Simulation summary

1. cadmium(II) selenide (P42/mnm, No. 136): r2SCAN average volume per atom 30 Å3/atom; vs experimental value: CdSe (P63mc): volume = 28.05 Å³/atom (diffraction)
2. Y4C3 (I-43d, No. 220), at p = 1.5 GPa: r2SCAN average volume per atom 17 Å3/atom
3. carbon bisulfide (P42/mnm, No. 136): HSE06+D3 average volume per atom 31 Å3/atom
4. BaCa3Pd6Cu2 (R3m): PBEsol average volume per atom 18 Å3/atom
5. P2Ir2O7 (Fd-3m, No. 227): PBEsol average volume per atom 10 Å3/atom
6. K2NiF4-type Ca2SiO4 (I4/mmm): HSE06 average volume per atom 11 Å3/atom; vs experimental value: Ca2SiO4 (P21/c): volume = 12.32 Å³/atom (diffraction)
7. K2NiF4-type Ca2GeO4 (I4/mmm), +1.5% biaxial strain in the (001) plane: revTPSS average volume per atom 12 Å3/atom; vs experimental value: unstrained Ca2GeO4 (Pnma): volume = 14.46 Å³/atom (295 K, diffraction)
8. C2H8ClN (C2/m, No. 12): rVV10 average volume per atom 9 Å3/atom
9. C2H6IP (Pbca): rVV10 average volume per atom 13 Å3/atom
10. BaTiRuO6 (P-31m, No. 162), at p = 3 GPa: PBEsol average volume per atom 14 Å3/atom
11. Ti5Si (R32, No. 155), at p = 5 GPa: PET-MAD-S 1.6 (machine-learned potential) average volume per atom 16 Å3/atom
12. HfS3 (P21/m): HSE06+D3 average volume per atom 21 Å3/atom
13. RuVMo2N2 (Amm2): MACE-MPA-0 (machine-learned potential) average volume per atom 12 Å3/atom
14. WVS2Se2 (P3m1, No. 156): rev-vdW-DF2 average volume per atom 19 Å3/atom
15. Ta2NbMo3 (I4/mmm, No. 139), under biaxial strain of -1.5% in the (001) plane: r2SCAN average volume per atom 16 Å3/atom
16. SrPdSn2 (Cmcm): HSE06 average volume per atom 26 Å3/atom